Computed values

| compound | space group | system | method | remark | result | expt. |
|---|---|---|---|---|---|---|
| A15 Ta₃Au | - | - | AM05 | - | atomic volume 17 Å3/atom | volume 17.78 Å³/atom (diffraction) |
| ZrSnS4 | P2/m | sheet, 4 layers | PET-MAD-S 1.6+D3(BJ) (machine-learned potential) | - | cleavage energy 0.3 J m-2 | - |
| SiO2 | Cc | - | MACE-MPA-0 (machine-learned potential) | - | atomic volume 16 Å3/atom | volume 14.74 Å³/atom (diffraction) |
| trigonal In₄AlGa₃S₂Se₆ | P3m1 | - | PET-OMat-S+D3(BJ) (machine-learned potential) | - | formation energy per atom -0.5 eV/atom | - |
| triclinic Mg₆ZnCdS₈ | P1̄ | - | PBEsol | doubtful: it relaxed to a cell whose proportions differ from the given one's by over 8% | atomic volume 18 Å3/atom | - |
| trigonal Ga₂AlP₃ | P3m1 | neutral vacancy on the phosphorus sublattice (V_{P}) (site 4 of 6), supercell of 36 atoms | rSCAN | - | calculated largest eigenvalue gap in the neighborhood of the Fermi level 0.774 eV; calculated energy gap between occupied and unoccupied states 0.000 eV | - |
| monoclinic Ni₂Cu₃Au₃ | P2/m | - | r2SCAN | - | calculated electronic band gap 0.0 eV | - |
| monoclinic Ba₂ZrRuO₆ | C2/m | - | MACE-MPA-0 (machine-learned potential) | - | atomic volume 15 Å3/atom | - |
| AuCdSn2 | - | (10-10) film, about 12 Å thick (on the ordered crystal's own axes), with Si for the outermost Sn | PBE | - | vacuum work function 4.4 eV | - |
| Al3In | R-3m | under -1.5% of biaxial strain in the (111) plane | AM05 | - | density of states within about 0.4 eV of the Fermi energy 0.439 states/eV per atom | - |
| trigonal MgZn₂Si₃N₆ | P31m | - | WC | - | effective mass of electrons 0.25 mₑ | - |
| Fe2Co2PtNi | Amm2 | (010) surface, 7.3 Å film | PBEsol | - | net spin moment 1.7 μ_B/atom | - |
| (0001) hexagonal diamond tin surface | P6₃/mmc | 3.8 Å layer with hydrogen surface passivation | vdW-DF-C09 | - | valence band maximum below the vacuum level 4.9 eV | - |
| (1 1 0) zinc blende indium nitride surface | - | 7.1 Å slab | r2SCAN | - | valence band maximum below the vacuum level 5.5 eV | - |
| tetragonal La₂HgCuSb₄ | P4̄m2 | - | PBE | - | cell parameter a 4.491 angstrom; c lattice constant 10.60 angstrom; density 7.991 g cm⁻³; mean distance to the closest neighbouring atom 3.072 angstrom; mean interatomic distance between mercury and its 12 nearest neighbouring atoms 3.219 angstrom | - |
| orthorhombic BaPb | Cmcm | - | PBEsol | - | cell parameter a 5.299 angstrom; unit-cell parameter b 12.68 angstrom; c lattice constant 4.801 angstrom; density 7.094 g cm⁻³; mean distance to the closest neighbouring atom 3.376 angstrom; closest atom–atom distance 3.107 angstrom | a = 5.29, b = 12.6, c = 4.78 Å (on the paper's own axes) |
| KNa4Cl5 | C2/m | neutral Cl vacancy (site 1 of 3), 30-atom cell | r2SCAN | - | mean radial displacement of the defect's first coordination shell (positive outward) -0.005 angstrom; largest displacement magnitude among host-lattice atoms 0.020 angstrom | - |
| monoclinic Al₃PAsSb | Cm | tellurium on the antimony site (Te_{Sb}), 1/6 substitution | PET-MAD-S 1.6 (machine-learned potential) | - | energy of substitution -0.6 eV | - |
| rhombohedral ScAlSb₂ | R3m | magnesium on the scandium site (Mg_{Sc}), 1/7 substitution | PBE | doubtful | net magnetic moment of the simulation cell (spin only) 0.065 μ_B; highest spin magnetic moment among all atomic sites 0.004 μ_B | - |
| Fe₄Ni | - | (100) thin film, approximately 12 Å thick, {211} in cubic notation | PBE+rVV10L | - | density of states within about 0.2 eV of the Fermi energy 1.085 states/eV per atom; spin polarization near EF -44.25 %; highest spin magnetic moment among all atomic sites 2.791 μ_B | - |
| (0 1 0) orthorhombic Ta₃CN₂ surface | Amm2 | 13.7 Å slab | SevenNet-l3i5 (machine-learned potential) | - | surface energy γ 2.5 J m-2 | - |
| rhombohedral CdI₂ (cadmium iodide) | R3m | free-standing 2D crystal, N = 2 layers | PBE+D3(BJ) | - | calculated electronic band gap 2.3 eV | bulk CdI2 (phase not stated): band gap 3.5 eV |
| cubic Cd₄Se₃S | P4̄3m | - | PET-OMat-S+D3(BJ) (machine-learned potential) | - | atomic volume 28 Å3/atom | - |
| InAlSb2 | R3m | Pb substituting for Al, 1 in 7 | PBEsol | doubtful | net magnetic moment of the simulation cell (spin only) 0.145 μ_B; highest spin magnetic moment among all atomic sites 0.010 μ_B | - |